First-principles data

With PBEsol, we obtain for cubic Hf3N4 (I-43d) a unit-cell parameter a of 6.651 Å. When Hf3N4 (I-43d) is measured, a = 6.701 Å (diffraction).